First-principles data

## AgNb2B6 in P6/mmm
PET-OMAD-S (machine-learned potential) results
volume: 9.4 Å³/atom

## Zr₆RhNi in Pm-3
r2SCAN results
volume: 19.7 Å³/atom

## KSc2NbO6 in R3
MACE-MPA-0 (machine-learned potential) results
volume: 13.3 Å³/atom

## Zr₈AgAuIn₂ in C2/m, +2% isotropic strain within the (001) plane
HSE06 results
volume: 22.0 Å³/atom

## Ba₂SeH₂ in P-3m1, under 8 GPa pressure
HSE06 results
volume: 22.9 Å³/atom

## WRuCoNi in Pmmm
HSE06 results
remark: doubtful
volume: 12.7 Å³/atom

## InSb in R-3m
SevenNet-0 (machine-learned potential) results
volume: 28.9 Å³/atom
experiment: InSb (F-43m): volume 33.85 Å³/atom (diffraction)

## cubic SrCl₂, ε_[110] = -0.8%, uniaxial
HSE06+D3 results
volume: 28.2 Å³/atom
experiment: unstrained SrCl2 (Fm-3m): volume 28.23 Å³/atom (diffraction)

## Ag2HgSnS2Se2 in Fmm2, +1.2% biaxial strain in the (001) plane
HSE06 results
volume: 26.8 Å³/atom

## Li₃Nb₂BiO₉ in P-3m1
vdW-DF3-opt1 results
volume: 12.8 Å³/atom

## Cs₂Bi₂O₅ in P1
MACE-MPA-0+D3(BJ) (machine-learned potential) results
volume: 22.6 Å³/atom

## Mo₄Ir₃Pt in Fmm2
PBEsol results
volume: 14.6 Å³/atom